Calculated properties

We ran r2SCAN+U on alpha-diiron trioxide (face: (0 0 1)) and found that its η_OER is 0.99 V, its free energy change from *OH to *O is 2.22 eV and its free energy of adsorption ΔG_ads of OH is 1.19 eV.
We ran r2SCAN meta-GGA on the (103) HfNiAl surface (Imma, orthorhombic) (NSP calculation) and found that its surface formation energy is 2.2 J/m2.
We ran r2SCAN meta-GGA on the (10-10) surface of Pt3Te8 (R-3) and found that its surface formation energy is 0.3 J/m2.
We ran r2SCAN+U on the (010) surface plane of GaVO₄ (gallium orthovanadate) (Cmcm, orthorhombic) (on: anion) and found that its E_ads(H) on an anion is 0.04 eV.
We ran r2SCAN+rVV10 on Ca₃WO₆ (tricalcium tungstate) (R-3, rhombohedral) and found that its atomic volume is 14 Å3/atom. As measured, Ca3WO6 (P21/c) has a volume of 12.91 Å³/atom (diffraction).
We ran r2SCAN+rVV10 on NaSc₁₈S₂₁ (P-62m, hexagonal) and found that its modulus of elasticity in shear is 32 GPa and its E-modulus is 80 GPa.
We ran r2SCAN+U on GaTi₃O₈ (P-1, triclinic) (remark: the magnetic order is undecided) and found that its maximum on-site magnetic moment is 0.64 Bohr magnetons, its spontaneous magnetization is 0.09 T and its FM stabilisation energy against the most favourable competing order is 0.0 meV per magnetic atom.
We ran r2SCAN+rVV10 on BaSr2La3Te6 (P-4m2) and found that its crystal density is 5.76 g cm⁻³, its energy relative to competing phases is 48 meV per atom, its cohesive energy of the solid is 4.72 eV atom⁻¹ and its total density of states (TDOS) at E_F is 0.43 per eV per atom.
We ran r2SCAN meta-GGA on the (31-2) Ti₂Pd₅ surface (C2/c, monoclinic) and found that its surface formation energy is 1.8 J/m2.
When Y₂Mg₁₁Si (P4/nmm, tetragonal) is calculated with DFT (PBEsol), the bulk modulus B is 44 GPa.
When SrMgCdP₂ (P2₁/m, monoclinic) is calculated with DFT (PBEsol), the computed smallest direct gap is 1.23 eV.
We ran r2SCAN meta-GGA on Rh₂In₃Sb (Fmm2, orthorhombic) and found that its net magnetic moment μ is 0.0 μ_B/atom.
We ran r2SCAN meta-GGA on RhAuIn3 (P3m1) and found that its E_form is -0.4 eV atom⁻¹.
We ran r2SCAN meta-GGA on the (0001) CsCo₃O₆ surface (P6₃/mcm, hexagonal) and found that its ionisation energy is 2.6 eV.
When half-Heusler ScPdSb is calculated with r2SCAN meta-GGA, the crystal density is 7.11 g cm⁻³, the energy relative to competing phases is -202 meV per atom and the cohesive energy of the solid is 4.69 eV atom⁻¹.
When BaTi6Tc4Ge2 (P4/mmm) is calculated with a learned potential, on a structure that the potential relaxed and DFT didn't, the MLIP-relaxed volume (no DFT relaxation) is 18.39 Å3/atom, the MLFF formation energy E_form of the MLFF-optimised structure without DFT re-optimisation is -0.498 eV atom⁻¹ and the ML-potential decomposition energy (negative if stable, structure relaxed by the potential and not by DFT) is 54 meV per atom.
We ran HSE06 hybrid DFT on Mg₆GeO₈ (Fm-3m, cubic) and found that its E_form is -2.6 eV atom⁻¹.
When the (0001) surface of Si3AsH6 (P-3) is calculated with r2SCAN meta-GGA, the surface formation energy is 0.0 J/m2.
When K2NiF4-type Ca2SiO4 (I4/mmm) is calculated with r2SCAN meta-GGA, the E_form is -3.2 eV atom⁻¹. Measurements on Ca2SiO4 (phase not stated) find a formation enthalpy of -538 kcal/mol (298 K).
We ran r2SCAN meta-GGA on SrMg2Rh2 (I4/mmm) and found that its E_form is -0.3 eV atom⁻¹.
When Ta₂Te₃ (R-3m, rhombohedral) is calculated with r2SCAN+rVV10, the crystal density is 10.06 g cm⁻³ and the cohesive energy of the solid is 5.03 eV atom⁻¹.
When LuZr2As3 (P-3m1) is calculated with r2SCAN meta-GGA, the atomic volume is 21 Å3/atom.
When Nb₁₄BeAl₆C₇ (P6₃/m, hexagonal) is calculated with DFT (PBEsol), the atomic volume is 14 Å3/atom.
We ran HSE06 hybrid DFT on RbK₃PO₃N (P2₁3, cubic) and found that its computed smallest direct gap is 2.32 eV and its computed E_gap with SO coupling is 2.32 eV.
We ran HSE06 hybrid DFT on NaLi₂In₄Rh₅F₃₀ (P-3, trigonal) and found that its computed smallest direct gap is 3.31 eV.
We ran r2SCAN meta-GGA on Co3Si7 (Im-3m) and found that its atomic volume is 12 Å3/atom.
We ran r2SCAN meta-GGA on LiAlSi₂N₄ (Pc, monoclinic) and found that its E_form is -1.4 eV atom⁻¹.
We ran r2SCAN meta-GGA on Cu₃VSe₄ (copper vanadium selenide) (I-42m, tetragonal) and found that its E_form is -0.4 eV atom⁻¹.
We ran HSE06 hybrid DFT on ZnGeN2 (C222) and found that its net magnetic moment μ is 0.0 μ_B/atom.
When the (001) KCu₃O₄ surface (P4/mmm, tetragonal) is calculated with r2SCAN meta-GGA, the surface formation energy is 0.3 J/m2.
We ran r2SCAN meta-GGA on Ru2TaGe (I4/mmm) (remark: the magnetic order is undecided) and found that its net magnetic moment μ is 0.2 μ_B/atom.
When the (10-1) surface of Ba2PdSn (P21/m) is calculated with r2SCAN meta-GGA, the surface formation energy is 0.5 J/m2.